DFT results

[hybrid DFT (HSE06)] MgTaRuIr (space group F4̄3m) (remark: doubtful): calculated direct band gap = 0.377 eV
[HSE06+D3] AsAt₃ (space group R3̄), at a pressure of 1.5 GPa: lowest ω_opt(Γ) (< 0 if imaginary) = 34.67 cm^-1
[EAM (force field)] Co₄Cu₅ (space group I4/mmm), lattice fixed to that of Co₄Pt₅: lowest ω_opt(Γ) (< 0 if imaginary) = 93.07 cm^-1
[hybrid DFT (HSE06)] Ga₅BSb₆ (space group Pmm2): calculated direct band gap = 0.687 eV
[PET-MAD-S 1.6 (machine-learned potential)] LaIn₂Al₂ (space group I4/mmm): heat of formation = -0.35 eV atom⁻¹
[DFT (r2SCAN)] beta-silicon nitride, uniaxial [0001] strain of -2%: lowest ω_opt(Γ) (< 0 if imaginary) = 188.8 cm^-1, mean κ_lat (T = 300 K) = 195.2 W/mK, κ_L perpendicular to c at 300 K = 132.8 W/mK, κ_L along the c axis at 300 K = 320.1 W/mK, κ_l,avg (300 K, no isotope scattering) = 205.4 W/mK; vs experimental value: unstrained Si3N4 (P63/m): thermal conductivity = 69 W/(m K) (in the basal plane, 300 K); unstrained Si3N4 (β, P63/m): thermal conductivity = 0.3 W/(cm K) (ceramic, 298 K, hot-pressed), thermal conductivity = 180 W/(m K) (along c, from thermal diffusivity)
[WC] LiTaRuPb (space group F4̄3m): electron effective mass m* = 0.49 m_e
[r²SCAN+rVV10] molybdenum phosphide (MoP) (space group P6̄m2): N(E) within ~0.4 eV of E_F = 0.385 states/eV per atom
[hybrid DFT (HSE06)] vanadium monoselenide (VSe) (space group P6₃/mmc), uniaxial [0001] strain of +1% (remark: not the ground state): atomic volume = 19.5 Å³/atom; vs experimental value: unstrained VSe (P63/mmc): volume = 16.59 Å³/atom (diffraction)
[hybrid DFT (HSE06)] In₃AlAs₄ (space group P3m1), +0.75% (0001) biaxial strain (remark: without LO-TO splitting): top zone-centre optical mode = 354 cm^-1
[mBEEF] AgCu₂VSe₄ (space group P4̄2m) (remark: doubtful): electron effective mass m* = 2.13 m_e
[SevenNet-0 (machine-learned potential)] CuGeNS (space group P63mc) (remark: without LO-TO splitting): top zone-centre optical mode = 887 cm^-1